Q: What does HSE give for Rb2Hg3Pb2S8 (space group P-1)?
A: The energy of formation is -0.4 eV/atom.

Task: estimate the r2SCAN+rVV10 result for Sr₂Pd₂TeSeO₁₂ (space group C2).
Answer: energy of formation -1.5 eV/atom

Task: estimate the HSE result for Mg₆TiSe₈ (space group Fm3̄m).
Answer: energy of formation -1.4 eV/atom

Q: What does vdW-DF2 give for K₃Rb₃H₄F₂ (space group C2)?
A: The energy of formation is -1.2 eV/atom.

Q: What does LDA give for PbCdSn2Te4 (space group Imma) (remark: doubtful: it includes the strain energy of another functional's geometry)?
A: The energy of formation is -0.3 eV/atom.

Q: What does r²SCAN give for Ca3HgO (space group Pm-3m)?
A: The energy of formation is -1.5 eV/atom.

Task: estimate the vdW-DF3-opt2 result for SrMg₅ (space group P6/mmm).
Answer: energy of formation -0.1 eV/atom

Q: What does r²SCAN give for NbTa₃C₂ (space group C2/m)?
A: The energy of formation is -0.7 eV/atom.

Task: estimate the GGA-PBEsol result for Ag₂B₂S₃Se (space group P1) (P1 order with 40% unlike pairs).
Answer: energy of formation -0.2 eV/atom

Q: What does PET-OMat-S (machine-learned potential) give for Gd₄Fe₃ReSi₄ (space group I4̄2m)?
A: The energy of formation is -0.6 eV/atom.

Q: What does GGA-PBEsol give for FeRhNi₄ (space group Amm2)?
A: The energy of formation is 0.0 eV/atom.

Task: estimate the GGA-PBEsol result for HfSn2GeO8 (space group Cmmm).
Answer: energy of formation -2.2 eV/atom

Task: estimate the LDA result for MgPdGa (space group I4mm) (remark: doubtful: it includes the strain energy of another functional's geometry).
Answer: energy of formation -0.6 eV/atom

Q: What does PET-OMat-S (machine-learned potential) give for Ta₃W₂CN₄ (space group P3m1)?
A: The energy of formation is -0.8 eV/atom.

Task: estimate the HSE result for Sc₂ZrO (space group P6₃/mmc) (remark: doubtful: it includes the strain energy of another functional's geometry).
Answer: energy of formation -1.5 eV/atom

Task: estimate the LDA result for Ge₂Bi₂S₅ (space group P3̄m1).
Answer: energy of formation -0.4 eV/atom

Q: What does BLYP give for Pb₃SSeTe (space group Imm2)?
A: The energy of formation is -0.6 eV/atom.

Q: What does r²SCAN give for cesium monoxide (Cs₂O) (space group Pnnm)?
A: The energy of formation is -1.1 eV/atom.
When Cs2O (anti-CdCl2 type, R-3m) is measured, the formation enthalpy is -346 kJ/mol.

Task: estimate the r2SCAN-L result for SiCoGe (space group Pnma) (remark: doubtful: it includes the strain energy of another functional's geometry).
Answer: energy of formation 0.0 eV/atom

Q: What does r²SCAN give for In4AlAs3Sb2 (space group Imm2)?
A: The energy of formation is -0.3 eV/atom.

Q: What does SCAN give for Hf₂Ru₃N₅ (space group I4/mmm) (remark: doubtful: it includes the strain energy of another functional's geometry)?
A: The energy of formation is -0.5 eV/atom.

Q: What does rev-vdW-DF2 give for HfSnPtTe₆ (space group P3m1)?
A: The energy of formation is -0.4 eV/atom.

Task: estimate the GGA-PBEsol result for Heusler Co₂FeSi.
Answer: energy of formation -0.4 eV/atom
As measured, it has a formation enthalpy of -154 kJ/mol, or -0.398 eV/atom (powder, 298 K, high-temperature direct synthesis calorimetry).

Task: estimate the r²SCAN result for Sc₄Sb₂GeP (space group P3̄m1).
Answer: energy of formation -1.1 eV/atom